First-principles data

According to r2SCAN, Ag2Nb3S6Te (Amm2) (+1.5% biaxial strain in the (001) plane) has a computed band gap of 0.0 eV.
At the RPBE level, Fe2Ni (Fm-3m) shows a computed band gap of 0.0 eV.
According to HSE06@PBE, ordered GaP0.5As0.5 (Pmn21) ((001)-plane biaxial strain: +2%, cell clamped out of plane) has a computed band gap of 1.6 eV. In experiments on unstrained GaP0.5As0.5 (alloy, F-43m), the band gap is 2.0 eV (300 K).
At the LDA level, CdZn5O6 (Cm) (under uniaxial strain of +0.8% in the [001] direction) shows a computed band gap of 0.6 eV.
At the HSE06@PBE level, ZrHfO4 (P-4m2) (-1% biaxial strain in the (001) plane) shows a computed band gap of 6.3 eV.
According to HSE06@PBE, LaBiAl2O6 (P4/mmm) has a computed band gap of 4.3 eV.
At the LDA level, CdGeP2 (cadmium germanium phosphide) (R3m) ((0001) biaxial strain, ε = -3%) shows a computed band gap of 0.0 eV. As measured, unstrained CdGeP2 (chalcopyrite, I-42d) has a band gap of 1.8 eV (298 K).
At the PBE0 level, Sr2NiTeO6 (I4/m) (remark: not the ground state) shows a computed band gap of 4.0 eV. Experimentally, Sr2NiTeO6 (C2/m) has an optical gap of 3.71 eV (from a Tauc plot for direct transitions, at 298 K, by diffuse reflectance, on a powder).
According to LDA, CsH2PO4 (cesium dihydrogen phosphate) (P21/m) has a computed band gap of 5.1 eV.
According to LAK, LiFeF4 (Cmmm) (remark: not the ground state) has a computed band gap of 2.2 eV.
At the PBE+D3(BJ) level, W2MoS6 (Cm) ((001)-plane biaxial strain: +2.4%, cell clamped out of plane) shows a computed band gap of 1.0 eV.
According to HSE06, In2Al2PSb3 (Pmm2) has a computed band gap of 1.0 eV.
According to r2SCAN+SOC, TiWO5 (Pmn21) has a computed band gap of 1.5 eV.
According to AM05, zinc-blende magnesium selenide (F-43m) has a computed band gap of 2.6 eV. Experiment gives it a band gap of 4.05 eV (zinc blende, 300 K).
According to PBEsol, NbVO4 (Cmmm) (+2.25% [001] uniaxial strain, lateral dimensions fixed) has a computed band gap of 0.0 eV.
At the r2SCAN level, HfWO5 (I4mm) shows a computed band gap of 2.0 eV.